orthorhombic RbAgCdTe2 (Cccm, #66) was studied in HSE06+D3, where its volume equals 30.1 Å³/atom.
orthorhombic CuInTeS (I212121, #24) was studied in Boltzmann equation in r²SCAN+rVV10, where its share of the lattice thermal conductivity that is tunnelling between modes at 300 K by the Boltzmann equation in r2SCAN equals 1.45 %, its ratio of the best direction's lattice thermal conductivity to the worst's at 300 K by the Boltzmann equation in r2SCAN equals 1.33, its lattice thermal conductivity in its worst direction at 300 K by the Boltzmann equation in r2SCAN equals 4.57 W/(m K), its mean width of the phonons, as a share of their frequency, at 300 K by the Boltzmann equation in r2SCAN equals 1.88 % and its mean lattice thermal conductivity in r2SCAN with dispersion forces at 300 K equals 5.5 W/(m K).
monoclinic ordered Hf0.5Ti0.5O2(011) (P2/c, #13) was studied in r2SCAN (remark: perhaps lowered by a distortion), where its surface energy equals 1.58 J/m2.
Within r2SCAN, Mg14Ti7O12N9 (P3m1) is found to have a density of 4.16 g/cm³, an energy above competing phases of 5 meV/atom, a cohesive energy of 5.65 eV/atom and a states at Fermi level of 0.14 per eV per atom.
tetragonal FeNi2 (I4/mmm, #139) was studied in r2SCAN, where its volume equals 10.9 Å³/atom.
rhombohedral GaGeP (R3m, #160) (temperature: 300) was studied in Boltzmann equation in PET-MAD, on a structure that the potential relaxed and DFT didn't, where its share of the lattice thermal conductivity that is tunnelling between modes at 300 K by the Boltzmann equation in a learned potential equals 0.00 %, its share of the heat-carrying phonons' scattering that is by four-phonon collisions at 300 K by the Boltzmann equation in a learned potential equals 10.0 %, its free path beyond which half of the heat is carried at 300 K by the Boltzmann equation in a learned potential equals 379.0 nm, its lattice thermal conductivity along a at 300 K by the Boltzmann equation in a learned potential equals 46.25 W/(m K), its lattice thermal conductivity along b at 300 K by the Boltzmann equation in a learned potential equals 46.25 W/(m K) and its lattice thermal conductivity along c at 300 K by the Boltzmann equation in a learned potential equals 35.90 W/(m K).
tetragonal Nb4MoGaAl2 (I4/mcm, #140) was studied in anisotropic Eliashberg theory in PBEsol, where its superconducting temperature by anisotropic Eliashberg theory equals 6.9 K.
monoclinic rhodium vanadate (C2/m, #12) was studied in r²SCAN+U, where its net magnetic moment equals 0.00 μB/atom.
Within r2SCAN, OsTe2 (Pnnm) is found to have a volume of 23.2 Å³/atom. Experiment gives OsTe2 (Pa-3) a volume of 21.81 Å³/atom (diffraction).
Within r²SCAN+rVV10, rhombohedral MgPdO3 (R3c, #161) is found to have a net magnetic moment of 0.00 μB/atom.
Within optB86b-vdW, tetragonal Zr2MoTe2 (I4/mmm, #139) is found to have a net magnetic moment of 0.00 μB/atom.
Pa2SbAs (R-3m) was studied in r²SCAN+rVV10, where its density equals 10.40 g/cm³, its energy above competing phases equals 49 meV/atom, its cohesive energy equals 5.75 eV/atom and its states at Fermi level equals 1.13 per eV per atom.